Al4AsSb3 [Amm2, No. 38] | PET-MAD-S 1.6 (machine-learned potential) | volume per atom: 27.8 Å³/atom
LiTiNO [Pmmn, No. 59] | OFR2 | volume per atom: 9.0 Å³/atom
CsSnGaF6 [P1, No. 1], -1.2% axial strain in the [001] direction | CAM-B3LYP | volume per atom: 18.8 Å³/atom
TaVN2 [P321, No. 150] | r2SCAN+SOC | volume per atom: 10.4 Å³/atom
CsAuF6 (cesium hexafluoroaurate(V)) [R-3, No. 148], ε_biax = -1% in the (10-10) plane | r²SCAN | volume per atom: 17.6 Å³/atom
Hf3Co2Cu [P4/mmm, No. 123] | optB86b-vdW | volume per atom: 15.7 Å³/atom
Cd3Hg3Se5Te [P3m1] | GGA-PBEsol | volume per atom: 29.4 Å³/atom
rock-salt columbium carbide [Fm-3m, No. 225], ε_biax = +1% in the (110) plane | GGA-PBEsol | volume per atom: 11.2 Å³/atom; vs observed: unstrained NbC (Fm-3m): volume = 11.16 Å³/atom (diffraction)
Rb2TaSI5 [I4mm] | r²SCAN | volume per atom: 40.9 Å³/atom
RbAgTe [P63/mmc, No. 194] | r²SCAN | volume per atom: 34.5 Å³/atom
CdHg4Te5 [Imm2] | Stillinger-Weber (force field) | volume per atom: 33.8 Å³/atom
Ga2AsSb [P3m1, No. 156] | LDA | volume per atom: 25.0 Å³/atom